YbHg2In (Fm-3m)
functional: r²SCAN+rVV10
average volume per atom: 23.0 Å³ per atom

triclinic Ni$_{6}$OF$_{10}$ (P-1)
functional: r²SCAN+U
average volume per atom: 11.1 Å³ per atom

tetragonal Fe$_{6}$CoPd (P4/mmm)
functional: r2SCAN
average volume per atom: 12.2 Å³ per atom

FeCr2O4 (I41/amd)
functional: r2SCAN
average volume per atom: 10.4 Å³ per atom
experiment: FeCr2O4 (Fd-3m): volume = 10.50 Å³/atom (diffraction)

monoclinic Cs$_{2}$W$_{3}$O$_{8}$F$_{4}$ (C2)
functional: r2SCAN
average volume per atom: 18.0 Å³ per atom

trigonal Mg$_{4}$Sb$_{2}$O$_{9}$ (P-3c1)
functional: HSE06
average volume per atom: 10.7 Å³ per atom

Cd2SnGeN4 (Pc)
functional: r²SCAN+rVV10
average volume per atom: 14.2 Å³ per atom

hexagonal Pa$_{3}$HfCu$_{2}$Au$_{6}$ (P6/mmm)
functional: r2SCAN
average volume per atom: 19.5 Å³ per atom

TiCoB3 (Cmcm)
functional: r2SCAN
average volume per atom: 8.2 Å³ per atom

monoclinic Al$_{5}$SnAs$_{3}$Te (Cm)
functional: r2SCAN
average volume per atom: 25.6 Å³ per atom

rhombohedral BiAlO3 (R3c)
functional: HSE06
average volume per atom: 11.1 Å³ per atom

triclinic Mo$_{31}$SiO$_{47}$N (P1)
functional: r²SCAN+U
average volume per atom: 11.9 Å³ per atom

monoclinic Rb$_{2}$NaCa$_{4}$CuI$_{12}$ (C2/m)
functional: r²SCAN+rVV10
average volume per atom: 41.8 Å³ per atom

tetragonal Ag$_{4}$Mg$_{8}$ZnAl$_{3}$Te$_{16}$ (P-4m2)
functional: r2SCAN
average volume per atom: 32.2 Å³ per atom

Sc23CmTe12S24 (Pmm2)
functional: r²SCAN+rVV10
average volume per atom: 25.1 Å³ per atom

tetragonal Co$_{2}$TaGe (I4/mmm)
functional: r2SCAN
average volume per atom: 12.9 Å³ per atom

Mg5Rh2Pd (Immm)
functional: LDA
average volume per atom: 15.4 Å³ per atom

monoclinic Co$_{4}$CuGa$_{9}$Ge$_{2}$ (P2)
functional: rev-vdW-DF2
average volume per atom: 15.4 Å³ per atom

CsAg7Bi8F32 (Immm)
functional: r²SCAN0
average volume per atom: 15.5 Å³ per atom

monoclinic TiVGeSi$_{3}$ (C2)
functional: PBEsol
average volume per atom: 13.5 Å³ per atom

monoclinic Ni$_{3}$GeV$_{4}$O$_{16}$ (P2/m)
functional: r²SCAN+U
average volume per atom: 11.3 Å³ per atom

monoclinic KLa$_{5}$Th$_{2}$O$_{2}$ (C2/m)
functional: r²SCAN+rVV10
average volume per atom: 28.4 Å³ per atom

orthorhombic Ta$_{3}$WSiB$_{4}$ (Pmmn)
functional: r2SCAN
average volume per atom: 11.1 Å³ per atom

rhombohedral RbIrSe$_{2}$ (R-3m)
functional: r²SCAN+rVV10
average volume per atom: 23.7 Å³ per atom

rhombohedral BiCuO$_{3}$ (R3c)
functional: r2SCAN
average volume per atom: 11.7 Å³ per atom

tetragonal CdSiI$_{2}$F$_{4}$ (I-4)
functional: r2SCAN
average volume per atom: 28.5 Å³ per atom

tetragonal PbF$_{2}$ (P4$_{2}$/mnm)
functional: HSE06
average volume per atom: 20.8 Å³ per atom
experiment: PbF2 (Fm-3m): volume = 18.02 Å³/atom (diffraction)

tetragonal MgCr$_{2}$Pd$_{5}$Pt$_{4}$ (P4/mmm)
functional: r2SCAN
average volume per atom: 14.9 Å³ per atom

trigonal Cs$_{2}$Pd$_{4}$Al$_{3}$Ge$_{2}$ (P-3m1)
functional: r²SCAN+rVV10
average volume per atom: 24.7 Å³ per atom

KNiBO3 (P213)
functional: r²SCAN+U
average volume per atom: 13.1 Å³ per atom

WMoO6 (P-6)
functional: r2SCAN
average volume per atom: 15.4 Å³ per atom

monoclinic Sr$_{15}$LuCu$_{31}$PdO$_{32}$ (Pm)
functional: B3LYP
average volume per atom: 16.0 Å³ per atom